| crystal | symmetry | case | functional | result | experiment |
|---|---|---|---|---|---|
| Co3Ag4Cu5 | P3m1 | - | DFT (PBEsol) | density of states within about 0.4 eV of the Fermi level 0.593 states/eV per atom; spin polarisation near the Fermi level -47.08 %; largest spin moment on one atom 1.739 μB | - |
| monoclinic Y2FeC2 (yttrium iron carbide) | C2/m | - | DFT (PBEsol) | theoretical band gap 0.00 eV | - |
| monoclinic TiSnS2Se2 | C2/m | +1.6% biaxial strain in the (100) plane, other dimensions held | rVV10 | density of states within about 0.2 eV of the Fermi level 0.303 states/eV per atom; energy relative to the unstrained cell 4.839 meV/atom; mean in-plane stress, positive in tension 1.947 GPa | - |
| cubic Re3Si (rhenium silicide) | Pm-3n | - | WC | volume 14.2 Å³/atom | - |
| tetragonal H4Pb2CuO4I2 | P4mm | - | SCAN | theoretical band gap 1.00 eV | - |
| trigonal ScAlSi2 (scandium aluminum silicide) | P-3m1 | - | DFT (PBEsol) | density 3.052 g/cm³; mean distance to the nearest neighbour 2.517 Å; lattice constant a 4.063 Å; lattice constant c 9.750 Å; mean distance from the Sc site to its 9 nearest neighbours 2.862 Å | - |
| tetragonal intermetallic CeIrAl4Ga2 | P4/mmm | +6.75% shear strain between [110] and [001] | r²SCAN+SOC | density of states within about 0.2 eV of the Fermi level 0.852 states/eV per atom | - |
| hexagonal ScN (scandium nitride) | P-6m2 | - | DFT (PBEsol) | volume 11.5 Å³/atom | ScN (Fm-3m): volume 11.46 Å³/atom (diffraction) |